When TiWC (P3m1) is calculated with r²SCAN, the resistivity times mean free path, ρλ (mean over directions) is 52.38 10⁻¹⁶ Ω m², the resistivity times mean free path, ρλ (in the basal plane) is 56.21 10⁻¹⁶ Ω m², the resistivity times mean free path, ρλ (along c) is 46.10 10⁻¹⁶ Ω m², the Poisson's ratio (Hill average) is 0.282, the longitudinal speed of sound in a polycrystal is 6.330 km/s and the transverse speed of sound in a polycrystal is 3.489 km/s.
We ran TASK on BeTe (F-43m) (+0.5% uniaxial strain along [111]) and found that its theoretical band gap is 3.02 eV. Experiment gives unstrained BeTe (zinc blende, F-43m) a band gap of 2.8 eV (300 K, indirect, optical reflection).
We ran GGA-PBEsol on alpha-Ga₂O₃ (#167) (at a pressure of 12 GPa) (remark: without LO-TO splitting) and found that its highest zone-center phonon frequency is 722 cm-1. In experiments on Ga2O3 (corundum, R-3c), the highest zone-centre phonon is 686.7 cm⁻¹ (film, Raman scattering).
We ran GGA-PBEsol on the barium magnesium antimonide BaMg₂Sb₂ (#164) and found that its lowest optical phonon at the zone centre (negative if imaginary) is 69.93 cm⁻¹, its mean lattice thermal conductivity at 300 K is 6.176 W/(m K), its lattice thermal conductivity across the c axis at 300 K is 6.351 W/(m K), its lattice thermal conductivity along the c axis at 300 K is 5.826 W/(m K) and its mean lattice thermal conductivity at 300 K with a single isotope of each element is 6.292 W/(m K).